{"formula": "GdVO4", "sg": "I41/a", "case": "(001) surface, 8.5 Å film", "xc": "MACE-MPA-0 (machine-learned potential)", "specific surface energy [J/m2]": 0.68}
{"formula": "K2AgCuF6", "sg": "I4/mmm", "case": "neutral Cu interstitial, 30-atom cell", "xc": "optB88-vdW", "N(E) within ~0.4 eV of E_F [states/eV per atom]": 0.348}
{"formula": "Sr₅Ge₂Sb", "sg": "Fmmm, No. 69", "case": "Vac_{Sb}× center, 32-atom cell, from the pure elements", "xc": "DFT (PBEsol)", "energy of formation [eV]": 3.42}
{"formula": "SrAgO2", "sg": "C2/m", "case": "Hg substituting for Ag (10-fold site), 1 in 6", "xc": "r2SCAN meta-GGA", "remark": "doubtful", "mean dopant–neighbour distance over the 2 closest atoms [Å]": 2.034}
{"formula": "Zn4Al3", "sg": "P63/m", "case": "(0001) surface, 9.2 Å film", "xc": "HSEsol", "N(E) within ~0.2 eV of E_F [states/eV per atom]": 0.299}
{"formula": "strontium orthosilicate", "sg": "P2₁/m, No. 11", "xc": "HSE06 hybrid DFT", "V/N [Å3/atom]": 14.9}
{"formula": "BaH2Cu3V2O10", "sg": "C2/m", "xc": "r2SCAN meta-GGA", "remark": "not the ground state", "lattice parameter a [Å]": 10.15, "unit-cell edge length b [Å]": 5.938, "c-axis length [Å]": 7.873, "measured": "a = 10.271, b = 5.911, c = 7.711 Å (on the paper's own axes)"}
{"formula": "MgPb₂SnSe₄", "sg": "P1̄, No. 2", "xc": "r2SCAN meta-GGA", "lattice parameter a [Å]": 4.209, "unit-cell edge length b [Å]": 7.342, "c-axis length [Å]": 7.351}